Computed values

We ran DFT (PBE) on RuIrO3 (R3c, No. 161) and found that its volume is 11.0 Å³/atom.
When an atomically thin sheet of WO2 is calculated with DFT (PBEsol), the mean distance to the nearest neighbour is 2.035 Å, the height between the outermost atoms is 2.458 Å, the lattice constant a is 2.809 Å and the mean distance from the O site to its 3 nearest neighbours is 2.035 Å.
When zeta′-Au5Sn is calculated with WC, the density of states within about 0.2 eV of the Fermi level is 0.288 states/eV per atom.
When LiVO2 (I41/amd, No. 141) (-1.2% uniaxial deformation along [110]) is calculated with DFT (PBE), the volume is 8.8 Å³/atom.
We ran DFT (r2SCAN) on MoSi2-type Au2Al (I4/mmm) and found that its lowest optical phonon at the zone centre (negative if imaginary) is 86.72 cm⁻¹.
When B20 RuGe is calculated with SCAN, the calculated band gap is 0.23 eV. As measured, it has a band gap of 0.15 eV (B20 cubic, ceramic, electrical resistivity).
We ran DFT (PBEsol) on ScHf2TaO8 (I-4) (+1% biaxial strain in the (001) plane) and found that its volume is 10.9 Å³/atom.
When ordered Ta0.5Nb0.5Co3 (P4/mmm, No. 123) is calculated with SevenNet-l3i5 (machine-learned potential), the volume is 12.1 Å³/atom.
When Mo is calculated with DFT-LDA, the density of states within about 0.2 eV of the Fermi level is 0.625 states/eV per atom and the mean Fermi velocity is 8.023 10⁵ m/s.
When NiTi2 (Fm-3m, No. 225) is calculated with DFT (PBE), the lowest optical phonon at the zone centre (negative if imaginary) is 220.3 cm⁻¹.
We ran DFT (PBE) on GaP (+1.6% equibiaxial strain in (001)) and found that its volume is 21.2 Å³/atom. Experimentally, unstrained GaP (F-43m) has a volume of 20.24 Å³/atom (diffraction).
When LiGaSe2 (Pna21, No. 33) is calculated with DFT (r2SCAN), the hole mass (harmonic mean over directions) is 0.600 m_e.
We ran LAK on TaWN2 (Imm2) and found that its density of states within about 0.2 eV of the Fermi level is 0.342 states/eV per atom and its mean Fermi velocity is 5.381 10⁵ m/s.
We ran HSE06@PBE on an atomically thin sheet of MoSeTe (+2.4% in-plane biaxial strain) (remark: doubtful) and found that its electron affinity is 3.97 eV.
We ran DFT (PBEsol) on ordered Ge0.2Si0.8 (R3m, No. 160) (applied [11-20]–[1-100] shear of +2.25%) and found that its mean distance to the nearest neighbour is 2.356 Å, its shortest distance from Ge to its first shell of neighbours is 2.373 Å and its longest distance from Ge to its first shell of neighbours is 2.401 Å.
When TiTaSi2 (R-3m, No. 166) is calculated with LAK, the density of states within about 0.2 eV of the Fermi level is 0.528 states/eV per atom and the mean Fermi velocity is 4.784 10⁵ m/s.